crystal  symmetry  case  theory  remark  result  measured
TaNbCN  P3m1  (0001) in-plane biaxial strain of +1.2%  GGA-PBE  -  strain perpendicular to the (0001) plane -1.375 %  -
NaCl-type CsCl  -  1 GPa  r2SCAN meta-GGA  -  melting temperature Tm 947.0 K  CsCl (β, NaCl type, Fm-3m) at ambient pressure: melting point 646 °C, or 919 K
BaH₂  Fm3̄m  -  GGA-PBE  -  average volume per atom 21 Å³/atom  BaH2 (Pnma): volume 18.54 Å³/atom (diffraction)
cubic BaTiO3  Pm-3m  -  rev-vdW-DF2  -  calculated band gap 1.7 eV  band gap 3.41 eV (thermal gap from high-temperature equilibrium conductivity (above 600 C), conductivity minimum vs PO2)
ScCu₂  I4/mmm  15 GPa  GGA-PBEsol  -  a 3.135 Å; unit-cell edge length c 8.019 Å; mass density 7.252 g cm⁻³; average nearest-neighbor distance ⟨dNN⟩ 2.552 Å; min. Sc–1NN distance 2.608 Å; d_max from Sc to its first coordination shell 2.622 Å  -
ilmenite-type MnGeO₃  R3̄  15 GPa  rigid-ion Morse (force field)  -  average volume per atom 10 Å³/atom  MnGeO3 (Pbca) at ambient pressure: volume 12.20 Å³/atom (diffraction)
ZrNbRu₂Si₂  Pm  uniaxially strained by +2% along [100]  SCAN  -  average volume per atom 15 Å³/atom  -
DyOCl  Cmme  -  GGA-PBE  -  average volume per atom 17 Å³/atom  -
MgNi₂O₃  P3̄m1  -  rigid-ion Morse (force field)  -  bulk modulus B 185 GPa  -
AsSbSeTe2  R3m  -  PBE+D3(BJ)  without LO-TO splitting  maximum zone-center phonon frequency (no LO-TO splitting) 198 cm⁻¹  -
W₄MoCAs₄  P3m1  -  GGA-PBEsol  -  average volume per atom 15 Å³/atom  -
WMo5N6  P-3m1  +4.5% shear strain between [0001] and [11-20]  PET-OMAD-S (machine-learned potential)  -  strain energy 18.07 meV atom⁻¹; stress in shear 13.06 GPa  -
LaLuAl₂O₆  P4/mmm  -  r2SCAN meta-GGA  -  effective mass of electrons 0.52 m0  -
Se  P3121  +1.5% biaxial strain in the (0001) plane  PBE+D3(BJ)  doubtful  average electronic part of the relative permittivity 18.89  unstrained Se (P3121): electronic permittivity 10.6 (along c, crystalline, infrared)
Ca2TiNbO6  P4/mmm  -  PET-OMat-S (machine-learned potential)  -  average volume per atom 13 Å³/atom  -
CO₂  P3₁21  -  GGA-PBE  -  mass density 3.311 g cm⁻³; average nearest-neighbor distance ⟨dNN⟩ 1.403 Å; a 4.068 Å; unit-cell edge length c 4.620 Å; average nearest-neighbor distance at the 4-coordinate C site 1.404 Å  CO2 (solid, Pa-3): density 1522 kg/m³, or 1.522 g/cm³ (213 K)